{"formula": "CsPbBr3", "sg": "P4/mbm", "xc": "r²SCAN", "mean atomic volume [Å³ per atom]": 40.8, "experiment": "CsPbBr3 (Pnma): volume = 39.66 Å³/atom (293 K, diffraction)"}
{"formula": "Ni2Ag3", "sg": "I4/mmm", "xc": "DFT-LDA", "net magnetic moment μ [μB/atom]": 0.19}
{"formula": "NbNiGe", "sg": "No. 129", "xc": "MS-PBEl", "remark": "doubtful: it includes the strain energy of another functional's geometry", "ΔE_f [eV per atom]": -0.53}
{"formula": "UAuCu4", "sg": "No. 216", "xc": "DFT-LDA", "theoretical energy gap [eV]": 0.00, "experiment": "band gap = 0 eV (AuBe5 type, a metal, no gap)"}
{"formula": "Ti2Nb3Cu5", "sg": "P4/mmm", "xc": "r²SCAN", "ΔE_f [eV per atom]": 0.03}
{"formula": "B3AlN4", "sg": "No. 38", "xc": "r²SCAN", "mean atomic volume [Å³ per atom]": 7.0}
{"formula": "Hf2GeAs3", "sg": "P-4m2", "xc": "r²SCAN", "mean atomic volume [Å³ per atom]": 18.6}
{"formula": "Ag2Te2O7", "sg": "No. 74", "case": "+1.5% (001) biaxial strain", "xc": "r²SCAN", "lattice parameter along the a axis [Å]": 7.400, "unit-cell parameter b [Å]": 10.37, "c [Å]": 7.451, "mass per unit volume [g/cm³]": 6.771, "avg. NN distance r_NN [Å]": 1.997, "shortest bond length from Ag to its first coordination sphere [Å]": 2.237, "experiment": "Ag2Te2O7 (Imma): a = 7.266, b = 10.143, c = 7.602 Å (on the paper's own axes)"}
{"formula": "Cu2CdGeS4", "sg": "P1", "xc": "HSE", "ΔE vs. I-42m order [meV per atom]": 18.57}
{"formula": "neptunium disilicide (NpSi2)", "sg": "No. 15", "case": "uniaxial strain ∥ [010]: +2.4%", "xc": "MACE-MPA-0 (machine-learned potential)", "strain energy E_s [meV per atom]": 5.624, "uniaxial stress (+ tensile, − compressive) [GPa]": 3.988}
{"formula": "Ba2CaRuSe6", "sg": "No. 87", "xc": "SOGGA", "net magnetic moment μ [μB/atom]": 0.02}
{"formula": "potassium hexafluororuthenate(V) (KRuF6)", "sg": "No. 148", "xc": "SOGGA", "net magnetic moment μ [μB/atom]": 0.38}